Computed values

Crystal & Symmetry & System & Method & Remark & Result & lab value \\
\hline
PtTa$_5$ & C2/m & - & DFT-LDA & - & density of states within about 0.2 eV of the Fermi level 0.680 states/eV per atom & - \\
Ni$_2$YLa & Pm & - & N12 & - & volume 20.9 Å³/atom & - \\
Al$_2$Si$_2$O$_7$ & C2/m & - & r2SCAN meta-GGA & - & electron effective mass 0.42 m_e & - \\
WMg$_3$As$_3$ & Cmcm & - & r²SCAN+rVV10 & - & density of states within about 0.4 eV of the Fermi level 0.349 states/eV per atom & - \\
ordered Hg$_{0.5}$Cd$_{0.5}$SnSb$_2$ & I$\bar{4}$ & - & r2SCAN meta-GGA & - & density 6.161 g/cm³; mean distance to the nearest neighbour 2.825 Å; lattice constant a 6.562 Å; lattice constant c 12.99 Å; mean distance from the Hg site to its 4 nearest neighbours 2.819 Å & - \\
monoclinic AlLiTe2O8 & C2/m, monoclinic & in the LiAlSe2O8 lattice & GGA-PBEsol & - & lowest optical phonon at the zone centre (negative if imaginary) 96.44 cm⁻¹ & - \\
ThLi$_2$Br$_2$I$_4$ & C2/m & - & GGA-PBEsol & - & calculated band gap 3.10 eV & - \\
SnMoW & I4/mmm & +1% (001) biaxial strain, out-of-plane dimension fixed & HSE06 hybrid DFT & - & calculated band gap 0.00 eV & - \\
MnSn2 & P4/mmm & - & r2SCAN meta-GGA & not the ground state; doubtful & lowest optical phonon at the zone centre (negative if imaginary) 26.98 cm⁻¹ & - \\
Sr2CoAuP2 & P-6m2 & - & GGA-PBEsol & doubtful & spin polarisation near the Fermi level -59.70 %; largest spin moment on one atom 1.037 μB & - \\
SiC & P$\bar{6}$m2 & under uniaxial strain of -1% in the [11$\bar{2}$0] direction & vdW-DF3-opt1 & - & volume 13.6 Å³/atom & unstrained SiC (R3m): volume 10.36 Å³/atom (diffraction) \\
RbK2P & Fm-3m & - & PBEsol+D3(BJ)-ATM & - & hole mass (harmonic mean over directions) 0.973 m_e; shear modulus (Hill average) 12.12 GPa; Young's modulus (Hill average) 30.37 GPa; elastic constant C11 28.39 GPa; elastic constant C12 16.46 GPa & - \\
MgZnSn2As4 & I-4 & - & r2SCAN meta-GGA & - & electron effective mass 0.05 m_e & - \\
MgScNi & Cmcm & - & HISS & - & calculated band gap 0.00 eV & - \\
delafossite CuInO2 & R-3m & +1.2% shear strain between [0001] and [1-100] & r2SCAN meta-GGA & without LO-TO splitting & highest zone-center phonon 671 cm-1 & unstrained CuInO2 (3-layer polytype, R-3m): highest zone-centre phonon 678 cm⁻¹ (powder, Raman) \\
TiHfN & P4/nmm & - & OFR2 & - & density of states within about 0.2 eV of the Fermi level 0.484 states/eV per atom & - \\
Sc2Ge2S7 & C2/m & - & MACE-MPA-0 (machine-learned potential) & - & bulk modulus 55 GPa & - \\
KRb3I4Br2Cl2 & P1 & - & HSE06 hybrid DFT & - & transverse speed of sound in a polycrystal 1.026 km/s; elastic Debye temperature 96.76 K & - \\
ordered In$_{0.75}$Al$_{0.25}$Bi & Pm & - & r²SCAN+SOC & - & density of states within about 0.2 eV of the Fermi level 0.057 states/eV per atom & - \\
ordered AlP$_{0.75}$Sb$_{0.25}$ & R3m & - & HSE12s+SOC & - & calculated smallest direct gap 1.149 eV & - \\
GeSc2SeTe3 & R3m & - & vdW-DF2 & - & volume 32.5 Å³/atom & - \\
AgCsH$_2$I$_4$ & I422 & - & r²SCAN+D4 & - & formation energy -0.53 eV/atom & - \\
W$_5$Ta$_4$ & P$\bar{3}$m1 & - & r2SCAN meta-GGA & - & density of states within about 0.2 eV of the Fermi level 0.655 states/eV per atom & - \\
LaTiCu2Ga & I-4m2 & - & MS-PBEl & - & density of states within about 0.2 eV of the Fermi level 0.831 states/eV per atom & - \\